DFT results

With r2SCAN, we obtain for CsCl-type BeRh a net magnetization of 0.00 μB per atom. Calculations on orthorhombic SrB4O7 (Pmn21) with DD-r2SCANH with spin-orbit coupling yield a calculated band gap Eg of 11.24 eV. As measured, it has an optical gap of 10.33 eV (orthorhombic Pmn21, optical absorption edge). With r2SCAN+U, we obtain for orthorhombic FeLiNa4F8 (Cmmm) a cell volume per atom of 13.4 Å3/atom. With r2SCAN, we obtain for Ni2O3 (R-3) a formation energy of -1.09 eV per atom. Experiment gives Ni2O3 (phase not stated) a formation enthalpy of -489.5 kJ/mol, or -1.015 eV/atom. With PBE, we obtain for orthorhombic Rh5Sr2B4 (Fmmm) a net magnetization of 0.00 μB per atom. Calculations on rhombohedral BiNaF6 (R-3) with r2SCAN yield an elastic shear modulus of 9 GPa and a Young modulus of 22 GPa. Calculations on trigonal AlFeCaTe4 (P3m1) with PBE yield a ρ_calc of 4.41 g cm⁻³, an energy above the lowest-energy combination of other phases of 194 meV per atom and an atomisation energy per atom of 3.34 eV per atom. With r2SCAN+D4, we obtain for rhombohedral CuLiGe3Te4 (R3m) a formation energy of -0.17 eV per atom. Calculations on cubic double perovskite FeCoSr2O6 with r2SCAN yield a net magnetization of 0.70 μB per atom. Measurements on SrFe0.5Co0.5O3 (alloy, Pm-3m) find a saturation moment per atom of 0.6 μB. With r2SCAN+rVV10, we obtain for trigonal Gd3BrCl5 (P-3m1) a highest magnetic moment on any atom of 7.30 Bohr magnetons and a net magnetization of 1.17 T. Calculations on monoclinic MnO3H2 (C2/m) with r2SCAN+U yield a ρ_calc of 3.45 g cm⁻³. Experiment gives MnO3H2 (amorphous) a density of 2.58 g/cm³. Calculations on hexagonal WSnBaO6 (P6322) with r2SCAN yield a cell volume per atom of 15.7 Å3/atom. Calculations on monoclinic AgBS3 (Cc) with r2SCANh yield a net magnetization of 0.00 μB per atom. Calculations on orthorhombic SnRhLa (Pnma) with r2SCAN yield a cell volume per atom of 23.2 Å3/atom. Calculations on monoclinic FeMn2CrP4 (Cc) with r2SCAN yield an energy above the lowest-energy combination of other phases of 32 meV per atom and a DOS at EF of 0.27 per eV per atom. Calculations on monoclinic Hg2CuCs2O4 (P21/m) with r2SCAN+rVV10 (remark: the magnetic order is undecided) yield a highest magnetic moment on any atom of 0.07 Bohr magnetons, a net magnetization of 0.01 T, a modulus of the electron spin polarization P(EF) of 5 % and an energy gain of the FM state over the most stable alternative spin configuration of 3.5 meV per magnetic atom. With r2SCAN, we obtain for GdMgCu2 (Fm-3m) (remark: the magnetic order is undecided) a highest magnetic moment on any atom of 7.14 Bohr magnetons, a net magnetization of 1.22 T, a modulus of the electron spin polarization P(EF) of 2 % and an energy gain of the FM state over the most stable alternative spin configuration of 0.0 meV per magnetic atom. Calculations on orthorhombic MnI2·2H2O (Immm) with r2SCAN+rVV10 yield a cell volume per atom of 16.6 Å3/atom. Calculations on double perovskite ScKCs2Cl6 with GW (G₀W₀@r2SCAN) yield a calculated band gap Eg of 7.69 eV. With HSE06, we obtain for hexagonal AgBa2LiP2 (P-6m2) a calculated lowest direct bandgap of 1.37 eV, a ρ_calc of 4.85 g cm⁻³ and an energy above the lowest-energy combination of other phases of 0 meV per atom. With r2SCAN+U, we obtain for SrFeSi2O6 (I4/m) a formation energy of -2.88 eV per atom. With r2SCAN, we obtain for monoclinic Sc2S3O11 (Cc) a net magnetization of 0.00 μB per atom. Calculations on LiBe3O2F3 (I-4m2) with r2SCAN yield a formation energy of -3.13 eV per atom. Calculations on tetragonal Ba2TeF2 (P4/mmm) with r2SCAN+rVV10 yield a calculated band gap Eg of 1.81 eV. With r2SCAN+rVV10, we obtain for rhombohedral Pt2RbSe3 (R-3m) a net magnetization of 0.00 μB per atom. With r2SCAN linear response, we obtain for Sr3CrRuO7 (I4mm) (transition: Curie) a Weiss temperature from linear-response exchange parameters of -270 K. Calculations on orthorhombic LiSi2N3 (Cmc21) with HSE06 yield a calculated lowest direct bandgap of 6.99 eV and a ρ_calc of 3.02 g cm⁻³. With r2SCAN, we obtain for CsCl-type ZrN a ρ_calc of 7.73 g cm⁻³, an atomisation energy per atom of 6.26 eV per atom and a DOS at EF of 0.55 per eV per atom. Measurements on ZrN (NaCl type, Fm-3m) find a cohesive energy of 7.25 eV per atom. Measurements on ZrN (cubic, Fm-3m) find a density of 7.3 g/cm³ (293 K). With PBE, we obtain for A15 PtTa3 a formation energy of -0.42 eV per atom. With PBEsol, harmonic, we obtain for orthorhombic Cu2Sr2O5 (Pmma) a lowest non-acoustic phonon frequency at Γ using the PBEsol functional (negative values denote imaginary modes) of 35 cm⁻¹, an ω_max(Γ) (PBEsol, no NAC) of 689 cm⁻¹, a lowest phonon frequency at cell-doubling q-points (PBEsol, negative if imaginary) of -72 cm⁻¹, a most negative phonon frequency (PBEsol, 0 if no imaginary modes) of -72 cm⁻¹ and a maximum lattice vibrational frequency at the PBEsol level of 689 cm⁻¹. With r2SCAN, we obtain for Ni3V2S6 (R-3) a net magnetization of 0.18 μB per atom. Calculations on triclinic RuTiMn2O6 (P-1) with r2SCAN+U yield a formation energy of -2.18 eV per atom.